DFT results

MgZnW2O8 (space group P2, no. 3), vanadium on the W site (site 1 of 2), substitution level 1/8 / GGA-PBE / net magnetic moment of the simulation cell (spin only): 1 μB / maximum spin magnetic moment on a single atom: 0.159 μB
BeTe (space group F-43m, no. 216) / PBE+D3(BJ) / mean high-frequency relative permittivity: 7.540 / directionally averaged long-wavelength refractive index: 2.746 / birefringence (ne − no): 0.000 [expt.: electronic permittivity 6.9, refractive index 2.65 (at 589 nm)]
SnPN3 (space group Amm2, no. 38), neutral P vacancy defect (Vac(P)), supercell of 30 atoms / r2SCAN meta-GGA / net magnetic moment of the simulation cell (spin only): 5 μB / maximum spin magnetic moment on a single atom: 1.048 μB
marcasite FeTe2 (space group Pnnm, no. 58) / rSCAN / electronic density of states near the Fermi level (within about 0.4 eV): 0.129 states/eV per atom
Zn2GaAl3O8 (space group R-3m), neutral Zn vacancy, 28-atom cell / PBE+U / net magnetic moment of the simulation cell (spin only): 2 μB / maximum spin magnetic moment on a single atom: 0.403 μB
Sn3GeO8 (space group Cmmm, no. 65) / GGA-PBEsol / V/N: 11.5 Å³/atom
SnSiGe2 (space group P-4m2) / PET-OMAD-S (machine-learned potential) / Voigt–Reuss–Hill shear modulus: 28.75 GPa / Young's modulus (Voigt–Reuss–Hill average): 74.42 GPa / ΔH_mix relative to SiGe (F-43m) and SnGe (F-43m): 38.55 meV/atom / polycrystalline Poisson's ratio ν (Hill average): 0.294 / polycrystalline longitudinal sound velocity: 4.477 km/s / polycrystalline shear wave velocity: 2.417 km/s
Y3CdGaS7 (space group P63, no. 173) / DFT-LDA / V/N: 19.8 Å³/atom
Li2CuVS4 (space group P-42m, no. 111) / GGA-PBEsol / enthalpy of formation: -0.94 eV atom⁻¹
MoWSeTe3, sheet / GGA-PBEsol / calculated VBM–CBM gap: 0.00 eV
α-ThSi2-type LaSi2 / DFT-LDA / electronic density of states near the Fermi level (within about 0.2 eV): 0.465 states/eV per atom
IrPtGeSi (space group Pmn21, no. 31), (100) surface plane, 3.6 Å slab / vdW-DF2 (remark: doubtful: it includes the strain energy of another functional's geometry) / specific surface energy: 0.68 J/m2
AlCu (space group P-6m2), (11-20) surface, 5.5 Å film / GGA-PBE / work function Φ: 4.04 eV
wolframite-type ScTaO4, neutral Sc vacancy defect (Vac(Sc)), supercell of 24 atoms / DFT-LDA / calculated largest eigenvalue gap in the neighborhood of the Fermi level: 3.539 eV / calculated E_LUMO − E_HOMO: 0.000 eV
W2MoO9 (space group Cmmm) / GGA-PBE / V/N: 14.0 Å³/atom
Pt2Mo-type MoNi2, (001) surface plane, 7.6 Å slab / GGA-PBEsol / average distance from each atom to its closest neighbor: 2.501 Å / vertical distance between the film's topmost and bottommost nuclei: 6.207 Å / minimum interatomic distance: 2.490 Å